{"formula": "Ag₂CdTiS₂Se₂", "sg": "Fmm2, #42", "xc": "r2SCAN", "orientationally averaged effective hole mass (harmonic average) [mₑ]": 0.906}
{"formula": "Mg3Hf5ZrN3", "sg": "Cm", "xc": "PBEsol", "mean density of states in a window of roughly ±0.4 eV centred on EF [states/eV per atom]": 0.558, "isotropic shear modulus μ (Hill approximation) [GPa]": 48.22, "aggregate Young's modulus Y (VRH) [GPa]": 126.3, "highest Gamma-point phonon wavenumber of the calculated cell [cm-1]": 540.9, "MgZr₂N–MgHf₂N mixing energy (C2/m endmembers as reference) [meV atom⁻¹]": -0.790, "Hill-averaged Poisson ratio": 0.310}
{"formula": "CuAuSn", "sg": "I4mm, #107", "xc": "HSE06", "remark": "without LO-TO splitting", "top zone-centre optical mode [cm-1]": 183}
{"formula": "Ga₂Se₃ (digallium triselenide)", "sg": "Pnma, #62", "xc": "rev-vdW-DF2", "volume [Å^3/atom]": 27, "measured": "Ga2Se3 (Cc): volume = 24.56 Å³/atom (diffraction)"}